cubic CaO₃Ti; PET-OMat (a learned potential that was trained on PBE), at its own relaxed structure and not DFT's; volume 11.8 Å³ per atom; vs measured: CaO3Ti (Pnma): volume = 11.18 Å³/atom (diffraction)
wurtzite CdS; PBE0; volume 25.4 Å³ per atom; vs measured: volume = 25.12 Å³/atom (diffraction)